First-principles data

We ran optB86b-vdW on NaSb$_2$NbO$_6$ in P4mm and found that its computed minimum vertical band gap is 1.242 eV.
Experimentally, unstrained TiO2 (rutile, P42/mnm) has a smallest direct gap of 3.2 eV. When rutile (TiO$_2$) (uniaxially strained by +1.5% along [110]) is calculated with GW (G₀W₀@PBE), the computed minimum vertical band gap is 3.257 eV.
When In4P3As in Cm (+1.5% biaxial strain in the (001) plane) is calculated with HSE06@PBE, the computed minimum vertical band gap is 0.796 eV.
In experiments on WSSe (alloy, P63/mmc), the optical gap is 1.77 eV (1 layer, micro-photoluminescence peak). We ran GW (G₀W₀@PBE) on WSSe in P-6m2 and found that its computed minimum vertical band gap is 1.425 eV.
When SnSi$_2$Ge$_3$ in Imm2 (-3% [010] uniaxial strain, lateral dimensions fixed) is calculated with HSE06@PBE, the computed minimum vertical band gap is 1.057 eV.
When GaCuCl$_4$ in C2/m is calculated with HSEsol, the computed minimum vertical band gap is 2.330 eV.
When NbTaK$_2$O$_6$ in Fm$\bar{3}$m is calculated with HSE06, the computed minimum vertical band gap is 3.083 eV.
As measured, GeBi2Te4 (R-3m) at ambient pressure has a band gap of 0.2 eV. We ran HSE06 on GeBi$_2$Te$_4$ in R$\bar{3}$m (at a pressure of 8 GPa) and found that its computed minimum vertical band gap is 0.509 eV.
We ran r2SCAN on AlInSc$_2$N$_4$ in P2/m ((010)-plane biaxial strain: -3%) and found that its computed minimum vertical band gap is 1.826 eV.
When YLaO$_3$ in P$\bar{3}$m1 ((0001)-plane biaxial strain: -1.6%) is calculated with LDA, the computed minimum vertical band gap is 3.855 eV.
When TiHfO$_4$ in P$\bar{4}$m2 (keeping the HfZrO$_4$ lattice) is calculated with PBE, the computed minimum vertical band gap is 2.240 eV.
We ran r2SCAN on Sc3AlIn2N6 in P31m (on the lattice of Ga3AlIn2N6) and found that its computed minimum vertical band gap is 2.803 eV.
We ran PBE+D3(BJ) on GaAgSr$_2$O$_4$ in P4/mmm and found that its computed minimum vertical band gap is 1.638 eV.
Experiment gives AlGaO3 (alloy, R-3c) a band gap of 6.45 eV (film, XPS energy-loss onset). When monoclinic AlGaO$_3$ in C2/m is calculated with HSE06@PBE, the computed minimum vertical band gap is 5.133 eV.
Experiment gives SnS0.75Se0.25 (alloy, orthorhombic, Pnma) a smallest direct gap of 1.2 eV (film, UV-Vis transmission). When Sn$_4$SeS$_3$ in Pm is calculated with rev-vdW-DF2, the computed minimum vertical band gap is 0.891 eV.
We ran PBEsol on TaLi$_2$SbO$_6$ in R3 (+4.5% [0001]/[11$\bar{2}$0] shear strain) and found that its computed minimum vertical band gap is 3.381 eV.